Computed values

MnAl2Ge in Cmcm, orthorhombic, biaxially strained by -3% in the (010) plane | PBEsol | magnetic moment per atom: 0.18 Bohr magnetons per atom
Ti2Si2O7 in C2/m, monoclinic, ε_[010] = +1.5%, uniaxial | LDA | magnetic moment per atom: 0.16 Bohr magnetons per atom
FeCo2Ni2 in R3m, rhombohedral | r2SCAN | magnetic moment per atom: 1.55 Bohr magnetons per atom
MgMn2SSe2 in Imm2 | SCAN+rVV10 (remark: not the ground state) | magnetic moment per atom: 1.67 Bohr magnetons per atom
FePd (iron palladium) in R-3m, rhombohedral | r2SCAN | magnetic moment per atom: 1.65 Bohr magnetons per atom; vs measured: FePd (alloy, Fm-3m): saturation moment per atom 1.685 μB (magnetic induction)
D03 Fe3Ge | r2SCAN | magnetic moment per atom: 1.79 Bohr magnetons per atom; vs measured: saturation moment per atom 1.323 μB (saturation magnetisation)
Ti2Mn2Ir2AlGe in P-4m2, tetragonal | SCAN+rVV10 | magnetic moment per atom: 0.11 Bohr magnetons per atom
AmOBr (americium oxybromide), atomically thin sheet | HSE06 | magnetic moment per atom: 2.00 Bohr magnetons per atom
Pd2NiGa in P4/mmm, tetragonal | r2SCAN | magnetic moment per atom: 0.19 Bohr magnetons per atom
FePd4Ni4 in C2/m | EV93 | magnetic moment per atom: 0.79 Bohr magnetons per atom
Al2VCr2N5 in R3m, rhombohedral | PBEsol (remark: doubtful) | magnetic moment per atom: 0.40 Bohr magnetons per atom
MnS2 (manganese disulfide) in P-3m1, trigonal, biaxially strained by +3.6% in the (0001) plane | HSE06 | magnetic moment per atom: 1.00 Bohr magnetons per atom
MnCo2Pb in Fm-3m, cubic | r2SCAN+SOC | magnetic moment per atom: 1.39 Bohr magnetons per atom
Rh3Pt2Ni in P3m1, trigonal | PBEsol (remark: not the ground state) | magnetic moment per atom: 0.29 Bohr magnetons per atom
Cu2CoCrO4 in P-3m1, trigonal, up-up-down spin configuration | AK13 | magnetic moment per atom: 0.12 Bohr magnetons per atom
Fe3B in Pnma, +2% biaxial strain in the (010) plane | HSE06 | magnetic moment per atom: 1.93 Bohr magnetons per atom
Cr4SnS8 in F-43m, cubic, parallel magnetic moments | r2SCAN-L | magnetic moment per atom: 0.92 Bohr magnetons per atom
Ce2Pt4ZnSn3 in P-4m2, tetragonal | r2SCAN | magnetic moment per atom: 0.19 Bohr magnetons per atom
CrRuFe2 in P4/mmm, tetragonal, ε_[110] = +2.4%, uniaxial | BEEF-vdW (remark: doubtful) | magnetic moment per atom: 0.65 Bohr magnetons per atom
Ni3Fe3Cu2 in Cmmm, orthorhombic | PBEsol | magnetic moment per atom: 1.24 Bohr magnetons per atom
Ta2CrFeRu2 in C2/m, monoclinic, ε_[100] = +3%, uniaxial | PBEsol | magnetic moment per atom: 0.18 Bohr magnetons per atom
CrCu3 in Pmmn, orthorhombic, biaxially strained by +2% in the (001) plane | r2SCAN | magnetic moment per atom: 0.00 Bohr magnetons per atom
NaNdTa2O6 in Fm-3m, cubic | PBEsol | magnetic moment per atom: 0.36 Bohr magnetons per atom
Fe5Co2Ni5 in C2/m, +3.38% shear strain between [010] and [001] | HSE06 | magnetic moment per atom: 1.89 Bohr magnetons per atom